Calculated properties

B3N2P (space group I-4m2), on the lattice of B3N2As
functional: GGA-PBEsol
calculated E_gap: 1.3 eV

rutile-type silicon(IV) oxide, -1.2% uniaxial strain along [110]
functional: GLLB-SC
calculated E_gap: 8.7 eV
measured: unstrained SiO2 (P42/mnm): optical gap 8.75 eV (single crystal, 290 K, optical absorption threshold)

GaAlSb2 (space group P-4m2)
functional: DFT-LDA
calculated E_gap: 0.4 eV

AlGa₂As₃ (space group No. 119)
functional: HSE06@PBE
calculated E_gap: 1.6 eV

w-BN (space group P63mc), at 6 GPa
functional: r2SCAN+D3(BJ)
calculated E_gap: 5.7 eV
measured: BN (hexagonal, P63/mmc) at ambient pressure: band gap 6.4 eV (approximate)

CuKP (space group No. 194)
functional: PBEsol+D3
calculated E_gap: 0.0 eV

AlB2P3 (space group Imm2)
functional: HSE03
calculated E_gap: 0.9 eV

wurtzite cadmium(II) selenide
functional: PBE0
calculated E_gap: 2.1 eV
measured: band gap 1.74 eV (hexagonal)

BiAu₂ (space group No. 227), at 2 GPa
functional: DFT-LDA
calculated E_gap: 0.0 eV
measured: BiAu2 (Fd-3m) at ambient pressure: band gap 0 eV (a metal, no gap)

ZrWSi2 (space group P-6m2)
functional: r2SCAN meta-GGA
calculated E_gap: 0.0 eV

Mg₂BaSb₂ (space group No. 164)
functional: GGA-PBEsol
calculated E_gap: 0.8 eV

In₂BAsSb₂ (space group No. 119)
functional: GGA-PBEsol
calculated E_gap: 0.0 eV

TiSiC₂ (space group No. 160), -0.75% biaxial strain in the (0001) plane
functional: HSEsol
calculated E_gap: 2.0 eV

L12 Ag3Mg (space group Pm-3m)
functional: RPBE
calculated E_gap: 0.0 eV

TaWN2 (space group Imm2)
functional: GGA-PBE
calculated E_gap: 0.0 eV

strontium monosulfide (SrS) (space group No. 225), on the lattice of CaS
functional: HSE06@PBE
calculated E_gap: 3.0 eV
measured: unstrained SrS (rock salt, Fm-3m): band gap 4.3 eV (indirect)